First-principles data

With PBE, we obtain for Mn$_{3}$Rh$_{4}$Si$_{3}$ (Cmc2$_{1}$, orthorhombic) a maximum atom-resolved spin moment of 3.120 μB.
With PBE+U, we obtain for SrFe2Ge2O8 (P-3) a maximum atom-resolved spin moment of 4.240 μB.
Calculations on CrTaO$_{4}$ (I4$_{1}$md, tetragonal) (under biaxial strain of +2% in the (001) plane) with PBEsol yield a maximum atom-resolved spin moment of 2.743 μB, a strain energy of 9.765 meV/atom and an avg. in-plane stress (+ = tension) of 7.457 GPa.
With rev-vdW-DF2, we obtain for Mn4SeTe3 (P4mm) (+0.5% biaxial strain in the (001) plane) a maximum atom-resolved spin moment of 3.588 μB, a strain energy of 0.137 meV/atom and an avg. in-plane stress (+ = tension) of 0.251 GPa.
With PBE+U, we obtain for EuPd4C4 (P42/nmc) a maximum atom-resolved spin moment of 6.680 μB.
Calculations on Na$_{2}$Re$_{2}$NiO$_{7}$ (Cmcm, orthorhombic) with r2SCAN yield a maximum atom-resolved spin moment of 1.590 μB.
Calculations on Fe$_{3}$AsO$_{4}$F$_{3}$ (R3, rhombohedral) with PBE+U yield a maximum atom-resolved spin moment of 3.750 μB.
Calculations on KCrS2 (R-3m) (-2.4% biaxial strain in the (0001) plane) with PBEsol yield a maximum atom-resolved spin moment of 2.709 μB, a strain energy of 10.40 meV/atom and an avg. in-plane stress (+ = tension) of -3.413 GPa. In the lab, unstrained KCrS2 (R-3m) shows an ordered moment of 3.04 μB (powder, for Cr, neutron diffraction).
Calculations on SrGd$_{2}$Nb$_{2}$O$_{9}$ (Cmc2$_{1}$, orthorhombic) with PBE+U yield a maximum atom-resolved spin moment of 6.840 μB.
With rev-vdW-DF2, we obtain for MoO$_{2}$ (Fm$\bar{3}$m, cubic) a maximum atom-resolved spin moment of 1.783 μB and a ΔE (vs. Fd$\bar{3}$m phase) of -127.2 meV/atom.
With PBEsol, we obtain for VWSe$_{5}$ (Pmn2$_{1}$, orthorhombic) (2.5 GPa) a maximum atom-resolved spin moment of 0.879 μB.
With PBE+U, we obtain for K2AgCrF6 (Fm-3m) a maximum atom-resolved spin moment of 2.930 μB.
Calculations on Cr$_{2}$Se$_{3}$ (R$\bar{3}$, rhombohedral) with LDA yield a maximum atom-resolved spin moment of 2.314 μB. As measured, it has an ordered moment of 2.6 μB (for Cr, 6.5 K, quoted from the magnetic structure study of Adachi et al.).
With PBE, we obtain for Fe$_{12}$Co$_{9}$Ga$_{2}$B$_{6}$ (Fm$\bar{3}$m, cubic) a maximum atom-resolved spin moment of 2.200 μB.
With HSEsol, we obtain for a 2D slab of V$_{2}$S$_{3}$Se (strained +4% along both in-plane axes) (remark: doubtful: the run may have ended in a false, metastable or unconverged electronic or spin state) a maximum atom-resolved spin moment of 1.220 μB.
With SCAN, we obtain for HfTi$_{2}$VO$_{8}$ (Cmmm, orthorhombic) a maximum atom-resolved spin moment of 0.946 μB.
Calculations on NiSnTa$_{2}$O$_{8}$ (C2/m, monoclinic) with PBE yield a maximum atom-resolved spin moment of 1.592 μB.
Calculations on In$_{3}$MnFe$_{2}$O$_{9}$ (Cmcm, orthorhombic) with PBE+U yield a maximum atom-resolved spin moment of 4.230 μB.
With r2SCAN, we obtain for AgMnGeO4 (P6222) a maximum atom-resolved spin moment of 3.740 μB.
With PBE, we obtain for ScMnB3C (Pbam) a maximum atom-resolved spin moment of 0.000 μB.
Calculations on Cd2MnO4 (I41/acd) with r2SCAN yield a maximum atom-resolved spin moment of 2.880 μB.
Calculations on NaMn$_{2}$Si$_{3}$O$_{9}$ (P$\bar{1}$, triclinic) with r2SCAN yield a maximum atom-resolved spin moment of 4.230 μB.
With HSE06, we obtain for a 2D slab of CrSiTe$_{3}$ a maximum atom-resolved spin moment of 3.441 μB.
Calculations on Mn$_{2}$HgTe$_{3}$ (I$\bar{4}$m2, tetragonal) (ferromagnetic configuration) with r2SCAN yield a maximum atom-resolved spin moment of 4.444 μB.